First-principles data

Within LAK, Sr₂OS in No. 166 is found to have a cell volume per atom of 22 Å³ per atom.
Within LDA, ordered LiIn₀.₅Ga₀.₅S₁.₅Se₀.₅ in No. 1 is found to have a cell volume per atom of 21 Å³ per atom.
When PbO (P4/nmm) is measured, the volume is 19.67 Å³/atom (182 K, diffraction). plumbous oxide in No. 44 was studied in TPSS, where its cell volume per atom equals 20 Å³ per atom.
ordered Ba₀.₄Sr₀.₄Ca₀.₂O in No. 8 was studied in rigid-ion Morse (force field), where its Debye temperature from elastic constants equals 337.2 K.
Within SevenNet-l3i5 (machine-learned potential), FePb in No. 65 is found to have a cell volume per atom of 20 Å³ per atom.
Within HSE06+D3(BJ), AsOBr in No. 129 (remark: without LO-TO splitting) is found to have a top zone-centre optical mode of 540 1/cm.
Within PBEsol+SOC, RuCo2Ag in P3m1 (at 6 GPa) is found to have a mean density of states in a window of roughly ±0.2 eV centred on E_F of 0.950 states/eV per atom, a maximum local spin moment of 1.675 μB and a largest orbital moment magnitude on any atom of 0.096 μB.
InGa2BPN3 in Cm was studied in MGGAC, where its reciprocal of the direction-averaged inverse hole effective mass equals 0.309 mₑ.
SrMgC2O6 in R-3 was studied in MACE-MPA-0 (machine-learned potential), where its cell volume per atom equals 12 Å³ per atom.
Within LDA, CdSiF₆ in No. 148 is found to have a cell volume per atom of 11 Å³ per atom.
ordered Mg₀.₅Zn₁.₅Ag in No. 191 was studied in GGA-PBEsol, where its cell volume per atom equals 17 Å³ per atom.
Experimentally, Cu2O (cuprite, Pn-3m) has a formation enthalpy of -170 kJ/mol. Within r²SCAN+rVV10, dicopper oxide in No. 227 is found to have an enthalpy of formation of -0.2 eV per atom.